Calculated properties

Formula  Symmetry  Case  Method  Remark  Calculated band gap [eV]  expt.
Ge3Pb  P6_3mc  -  WC  -  0.0  -
InLa2O6Ti  R-3  -  PBEsol  doubtful: the gap is so narrow that the bands may be crossed or inverted  0.0  -
O6PbPt2Sr  P-6m2  -  LAK  -  1.4  -
In2SSe  P-6m2  P-6m2 ordering, 0% unlike pairs  PBE+D3(BJ)  -  0.6  -
germanium monosulfide  -  2D form  rVV10  doubtful: it relaxed to a cell whose proportions differ from the given one's by over 8%  1.7  -
Ge2Sc2Te5  P-3m1  uniaxial strain ∥ [1-100]: -4.5%, transverse dimensions constant  B3LYP  -  1.1  -
BiGa2LaO6  P4/mmm  -  PBE0@PBE  -  4.6  -
Ni4N  P-43m  -  revTPSS  -  0.0  -
AgAlMo12Pt2  P2/m  under biaxial strain of -1% in the (010) plane  PBE  -  0.0  -
ZrHfO4  I-4m2  +1.5% biaxial strain in the (001) plane  r2SCAN  -  4.5  -
ScAlO3  R3c  -  HSE06  -  6.7  -
tetragonal BaTiO3  P4mm  +1.8% shear strain between [110] and [001]  GW (G₀W₀@PBE)  doubtful: the cells may differ in a second way, such as a distortion that only some of them made, so their differences needn't come from the stated change  3.7  BaTiO3 (P4mm): band gap 3.3 eV (n-type)
Ge3N8PbSi2  Pm  -1.2% uniaxial deformation along [010]  PBE0@PBE  -  3.0  -
Ga3AlP4  P3m1  on the lattice of Ga3AlAs4  PBE  -  0.8  -
W3MoSe5Te3  P3m1  -1% biaxial strain in the (0001) plane  r2SCAN+rVV10  -  0.3  -
SSeW  P-6m2  under biaxial strain of -1% in the (0001) plane  PBE0  -  2.1  SSeW (P3m1): optical gap 1.89 eV (film, 1 layer, 4 K, reflectance contrast and photoluminescence)